Simulation summary

KBaP (F-43m), -2.4% biaxial strain in the (110) plane by PBEsol → volume 34.9 Å^3/atom
DyPtSb (No. 119) by PBEsol → volume 23.3 Å^3/atom
Cu2InGaO4 (No. 187) by BEEF-vdW → volume 13.0 Å^3/atom
Fe2Pd3Pt2Ni (No. 38), [010] axis strained uniaxially by -3% by EAM (force field) → volume 13.4 Å^3/atom
lead metastannate (PbSnO3) (No. 161) by WC → volume 13.7 Å^3/atom [experiment: PbSnO3 (Fd-3m): volume = 15.39 Å³/atom (diffraction)]
MgCo4Ga3 (P4/mmm) by HSE06 → volume 11.7 Å^3/atom
LiNbS3 (No. 148) by PBEsol → volume 18.9 Å^3/atom
WC-type vanadium monocarbide by SCAN → volume 9.2 Å^3/atom [experiment: VC (Fm-3m): volume = 9.14 Å³/atom (diffraction)]
Zn4S3Te (R3m), at 4 GPa by PET-MAD-S 1.6 (machine-learned potential) → volume 20.5 Å^3/atom
GeBi2Se2Te2 (No. 166), P = 4 GPa by r²SCAN → volume 26.4 Å^3/atom
RuB2 (Pmmn) by SG4 → volume 8.8 Å^3/atom [experiment: volume = 8.97 Å³/atom (diffraction)]
MgRuCuZn (No. 47), +2.4% biaxial strain parallel to (001) by LDA → volume 13.5 Å^3/atom
Fe7Ni3 (No. 12) by PBEsol → volume 10.8 Å^3/atom
AlIn3N4 (No. 38) by MACE-MPA-0 (machine-learned potential) → volume 15.3 Å^3/atom
Ti4Nb4Mo4CoCu3 (P-43m) by MACE-MPA-0 (machine-learned potential) → volume 15.4 Å^3/atom
Al5PAs4 (R-3m), +2.4% uniaxial strain along [0001] by PET-MAD-S 1.6 (machine-learned potential) → volume 18.1 Å^3/atom
CaZn2O3 (No. 71), P = 20 GPa by r²SCAN → volume 10.2 Å^3/atom
MgZn4S3Te2 (No. 160) by PBEsol → volume 23.3 Å^3/atom
boron antimonide (BSb) (No. 136) by r²SCAN → volume 19.1 Å^3/atom
Ta2B (I4/mcm), +4.5% biaxial strain in the (001) plane by PBEsol → volume 14.2 Å^3/atom [experiment: unstrained Ta2B (I4/mcm): volume = 13.56 Å³/atom (diffraction)]
BaMg2La (No. 225) by SevenNet-0 (machine-learned potential) → volume 35.9 Å^3/atom
Nb7Ni6 mu phase, P = 5 GPa by r²SCAN → volume 14.0 Å^3/atom
IrAsO2F6 (No. 65) by HSE06+D3 → volume 14.0 Å^3/atom
Ca2Al2Te5 (P-3m1) by PBEsol+D3(BJ) → volume 30.5 Å^3/atom